Computed values

Calculations on GaInTe$_3$ (space group Cmc2$_1$, orthorhombic) with HSE06+D3(BJ) yield a theoretical direct band gap of 1.098 eV.
Calculations on Pb4CdS3Se2 (space group I4mm) (on the lattice of Pb4MgS3Se2) with r2SCAN yield a theoretical direct band gap of 0.855 eV.
With TASK, we obtain for ordered Cd$_{0.2}$Zn$_{0.8}$Se (space group I-4m2, tetragonal) a theoretical direct band gap of 2.519 eV. When Cd0.2Zn0.8Se (alloy, zincblende, F-43m) is measured, the band gap is 2.37 eV (film, 300 K, spectroscopic ellipsometry).
Calculations on CdNa$_2$Cl$_4$ (space group Cmmm, orthorhombic) with DD-RSH-CAM yield a theoretical direct band gap of 7.624 eV.
With r2SCANh, we obtain for Ta$_2$Ca$_2$O$_7$ (space group Fd-3m, cubic) (pressure: 2.5 GPa) a theoretical direct band gap of 3.574 eV.
Calculations on CuAu-ordered AlCuS$_2$ (pressure: 9 GPa) with sX-LDA yield a theoretical direct band gap of 3.008 eV. Experiment gives AlCuS2 (chalcopyrite, I-42d) at ambient pressure a band gap of 3.5 eV.
With HSE06, we obtain for InAl2GaAs2Sb2 (space group Pm) (-0.75% biaxial strain in the (010) plane) a theoretical direct band gap of 0.763 eV, a strain energy E$_s$ of 1.223 meV/atom and a direction-averaged in-plane stress σ$_{ip}$ (positive for tension) of -0.959 GPa.
With EV93, we obtain for ZnS (space group P3m1, trigonal) (-1% (10-10) biaxial strain) a theoretical direct band gap of 2.818 eV. As measured, unstrained ZnS (F-43m) has a band gap of 3.7 eV (295 K, optical transmission).
With r2SCAN, we obtain for YCuSrS$_3$ (space group Cmcm, orthorhombic) a theoretical direct band gap of 1.726 eV.
Calculations on AuYSrS$_3$ (space group Cmcm, orthorhombic) with HSE06 yield a theoretical direct band gap of 2.518 eV.
With CAM-B3LYP, we obtain for Zn$_4$SSe$_2$Te (space group P3m1, trigonal) a theoretical direct band gap of 3.931 eV.
With HSE06+D3, we obtain for PtHfSSe$_3$ (space group P3m1, trigonal) (+4.5% (0001) biaxial strain) a theoretical direct band gap of 1.398 eV, a strain energy E$_s$ of 46.12 meV/atom and a direction-averaged in-plane stress σ$_{ip}$ (positive for tension) of 6.893 GPa.
Calculations on ordered GeS$_{0.5}$Te$_{0.5}$ (space group Cm, monoclinic) with HSE06 yield a theoretical direct band gap of 0.800 eV.
With r2SCAN, we obtain for Ge$_2$Si (space group P-3m1, trigonal) a theoretical direct band gap of 0.724 eV.
With HSE06+D3(BJ), we obtain for HfSSe (space group P3m1, trigonal) (-1.6% (0001) biaxial strain) a theoretical direct band gap of 1.671 eV, a strain energy E$_s$ of 6.534 meV/atom and a direction-averaged in-plane stress σ$_{ip}$ (positive for tension) of -2.928 GPa.
Calculations on InAlN2 (space group I-42d) (-0.5% uniaxial strain along [001]) with vdW-DF-cx yield a theoretical direct band gap of 1.449 eV. Experimentally, Al0.5In0.5N (alloy, wurtzite, P63mc) has an optical gap of 2.56 eV (film, sputtered on sapphire, degenerate n-type 10^20-10^21 cm-3, Burstein-Moss shifted).
Calculations on AlBP2 (space group P3m1) (at 6 GPa) with HSE06 yield a theoretical direct band gap of 2.301 eV.
Calculations on RbTlI2O6 (space group Pm) with HSE12s yield a theoretical direct band gap of 4.231 eV and a hole eff. mass (directional harmonic avg.) of 0.860 m₀.
Calculations on LiRbSeO$_4$ (space group F-43m, cubic) (in the CsLiSeO$_4$ lattice) with DSH yield a theoretical direct band gap of 9.121 eV.
With HSE06, we obtain for Cu$_3$K$_2$CsAs$_2$ (space group R-3m, rhombohedral) (pressure: 4 GPa) a theoretical direct band gap of 1.756 eV.
Calculations on ordered Cd$_{0.25}$Zn$_{0.75}$S (space group P-4m2, tetragonal) with B3LYP yield a theoretical direct band gap of 3.151 eV. As measured, Cd0.25Zn0.75S (alloy, P63mc) has a band gap of 3.2 eV (film, optical absorption).
With r2SCAN, we obtain for ZnInGaZrN4 (space group Pm) a theoretical direct band gap of 0.823 eV.
Calculations on 2H-SnS$_2$ (pressure: 4.5 GPa) with N12-SX yield a theoretical direct band gap of 2.964 eV. In the lab, SnS2 (CdI2 type (C6), P-3m1) at ambient pressure shows a smallest direct gap of 2.88 eV (direct transition, optical absorption).
With PBEsol, we obtain for VNbO$_5$ (space group Pnma, orthorhombic) a theoretical direct band gap of 1.991 eV.
With r2SCAN, we obtain for ZnCd$_4$Mg$_2$S$_7$ (space group R3m, rhombohedral) a theoretical direct band gap of 1.985 eV.
With HSE06, we obtain for CsLiCdO2 (space group P3m1) a theoretical direct band gap of 2.549 eV.
With r2SCAN, we obtain for PtLi$_2$K$_2$O$_4$ (space group C2/m, monoclinic) (uniaxial [001] strain of +1%, laterally clamped) a theoretical direct band gap of 1.812 eV.
With HISS, we obtain for InTl$_2$Sc$_3$Se$_6$ (space group C2/m, monoclinic) a theoretical direct band gap of 1.639 eV and a hole eff. mass (directional harmonic avg.) of 0.231 m₀.
Calculations on La$_2$O$_2$Se (space group I4/mmm, tetragonal) with HSE06 yield a theoretical direct band gap of 3.607 eV.
Calculations on Cd$_6$S$_2$SeTe$_3$ (space group P3m1, trigonal) with M06-2X yield a theoretical direct band gap of 3.099 eV.
With r2SCAN, we obtain for Zn$_3$Se$_2$Te (space group C222, orthorhombic) a theoretical direct band gap of 1.590 eV.
Calculations on AgRbF$_6$ (space group R-3m, rhombohedral) (pressure: 1.5 GPa) with DSH yield a theoretical direct band gap of 6.523 eV.